How well do first-principles methods describe AgVP2S6 (P2/c)?

Volume: lab: 20.47 Å³/atom (diffraction) | calculated: r²SCAN+rVV10 20.47 Å³/atom; r²SCAN+D3(BJ) 20.07 Å³/atom; rev-vdW-DF2 19.98 Å³/atom; r2SCAN 21.62 Å³/atom